Calculated properties

## BiSbS3, sheet
r²SCAN results
remark: doubtful
ionization potential: 6.2 eV

## SnHfS2Se2, ultrathin sheet, on the lattice of SnGeS2Se2
GGA-PBEsol results
density of states within about 0.2 eV of the Fermi level: 0.181 states/eV per atom

## berndtite (SnS2) [P-3m1]
GW (G0W0 from PBE) results
computed band gap: 2.0 eV
observed: band gap 2.28 eV (single crystal, XPS and inverse photoemission)

## SnGeSi [P3m1], +2.4% uniaxial strain along [0001], other dimensions held
r²SCAN results
mean distance to the nearest neighbour: 2.551 Å
shortest distance from Ge to its first shell of neighbours: 2.497 Å
longest distance from Ge to its first shell of neighbours: 2.608 Å

## monoclinic tantalum vanadium oxide (TaVO5) [P2/m], +1% biaxial strain in the (001) plane
GGA-PBEsol results
longest distance from O to its first shell of neighbours: 1.968 Å
strain normal to the (001) plane: -0.432 %

## zinc-blende InAs, -2.4% biaxial strain in the (001) plane
PBE0 results
computed smallest direct gap: 0.487 eV
observed: unstrained InAs (F-43m): band gap 0.36 eV

## orthorhombic PtSi [Pnma], +0.8% uniaxial strain along [001]
GGA-PBE results
density of states within about 0.2 eV of the Fermi level: 0.239 states/eV per atom
energy relative to the unstrained cell: 0.551 meV/atom
uniaxial stress, positive in tension: 1.440 GPa

## tetragonal intermetallic TiRu [P4/nmm], on the lattice of TiCu
PET-OMat-S (machine-learned potential) results
remark: without LO-TO splitting
top optical phonon: 306 cm⁻¹

## matlockite PbFCl, +1.5% biaxial strain in the (001) plane
GGA-PBE results
lattice constant a: 4.205 Å
lattice constant c: 7.218 Å
density: 6.807 g/cm³
mean distance to the nearest neighbour: 2.768 Å
shortest distance from F to its first shell of neighbours: 2.575 Å
longest distance from F to its first shell of neighbours: 2.575 Å
observed: unstrained PbFCl (matlockite, P4/nmm): a = 4.106, c = 7.23 Å (299 K, X-ray diffraction), density 7.111 g/cm³ (X-ray density)

## orthorhombic barium zirconium titanium oxide (Ba2ZrTiO6) [Pmm2]
SevenNet-l3i5+D3(BJ) (machine-learned potential) results
volume: 14 Å³ per atom

## cubic ordered CsI0.5Br0.5 [Fm-3m], -0.8% biaxial strain in the (001) plane
GGA-PBEsol results
density: 4.677 g/cm³
mean distance to the nearest neighbour: 3.792 Å
shortest distance from I to its first shell of neighbours: 3.792 Å
longest distance from I to its first shell of neighbours: 3.792 Å
strain normal to the (001) plane: 0.461 %

## cubic intermetallic LaZn [Pm-3m], on the lattice of YZn
GGA-PBEsol results
mean distance to the nearest neighbour: 3.050 Å
mean distance from the La site to its 8 nearest neighbours: 3.050 Å

## SiS2-type BeBr2, +3% uniaxial strain along [001]
HSE06@PBE results
computed smallest direct gap: 6.538 eV

## orthorhombic cadmium manganese telluride (CdMnTe2) [Cmmm]
PW91 results
largest spin moment on one atom: 4.287 μB

## tetragonal ordered Cd0.8Hg0.2Se [I-4m2]
Stillinger-Weber (force field) results
volume: 28 Å³ per atom

## tetragonal sodium lithium iron phosphide (NaLiFe2P2) [P4mm], +0.5% biaxial strain in the (001) plane
GGA-PBEsol results
volume: 15 Å³ per atom

## monoclinic tungsten titanium vanadium oxide (WTi2VO8) [Pm]
r²SCAN results
net moment: 0.2 μB per atom

## monoclinic intermetallic W3Re [P2/m]
GGA-PBEsol results
transverse speed of sound in a polycrystal: 2.785 km/s
elastic Debye temperature: 372.3 K
observed: W0.75Re0.25 (alloy, A2 (bcc), Im-3m): Debye temperature 351 K (calorimetric, low-temperature limit)

## Lu2Si2O7 [Fd-3m], -1% uniaxial strain along [110]
r²SCAN results
volume: 10 Å³ per atom
observed: unstrained Lu2Si2O7 (C2/m): volume 12.51 Å³/atom (293 K, diffraction)

## monoclinic intermetallic Cu7In3 [C2], -1% uniaxial strain along [010]
GGA-PBE results
density of states within about 0.2 eV of the Fermi level: 0.265 states/eV per atom
energy relative to the unstrained cell: 0.652 meV/atom

## CaSrRu2O6 [Fm-3m]
LAK results
volume: 12 Å³ per atom

## monoclinic hafnium zirconium nitride (Hf5ZrN6) [P2/m], +2% biaxial strain in the (001) plane
r²SCAN results
remark: doubtful
energy relative to the unstrained cell: 13.91 meV/atom

## cubic intermetallic TaCo2 [Fd-3m], on the lattice of TaRu2
GGA-PBEsol results
density of states within about 0.2 eV of the Fermi level: 2.014 states/eV per atom
spin polarisation near the Fermi level: -17.65 %
largest spin moment on one atom: 1.168 μB

## CsCl-type MgRh [Pm-3m]
MACE-MPA-0 (machine-learned potential) results
bulk modulus: 107 GPa

## hexagonal tantalum phosphide (Ta5P6) [P63/mcm], +0.75% biaxial strain in the (10-10) plane
GGA-PBEsol results
density of states within about 0.4 eV of the Fermi level: 0.405 states/eV per atom
energy relative to the unstrained cell: 1.452 meV/atom
mean in-plane stress, positive in tension: 1.923 GPa

## trigonal ZrSeTe [P3m1]
vdW-DF-C09 results
remark: doubtful: it includes the strain energy of another functional's geometry
energy of formation: -1.2 eV per atom

## orthorhombic ordered AlP0.25As0.75 [Amm2], -0.8% biaxial strain in the (001) plane
GFN1-xTB (tight binding) results
volume: 21 Å³ per atom

## LiRhNiBi [F-43m]
GGA-PBEsol results
energy of formation: -0.1 eV per atom

## tetragonal barium hafnium titanium oxide (Ba3HfTi2O9) [P4mm], -3% uniaxial strain along [001]
GGA-PBE results
energy relative to the unstrained cell: 4.956 meV/atom
uniaxial stress, positive in tension: -5.229 GPa

## lead oxide (PbO), ultrathin sheet
GGA-PBE results
computed smallest direct gap: 2.505 eV

## Sn2SSe, sheet
revTPSS results
remark: doubtful: the k-points may have missed a band edge, or a crossing of bands
electron affinity: 3.2 eV

## Sr2AlNbO6 [P4/mmm], -1% biaxial strain in the (100) plane
r²SCAN results
energy relative to the unstrained cell: 2.899 meV/atom
mean in-plane stress, positive in tension: -3.948 GPa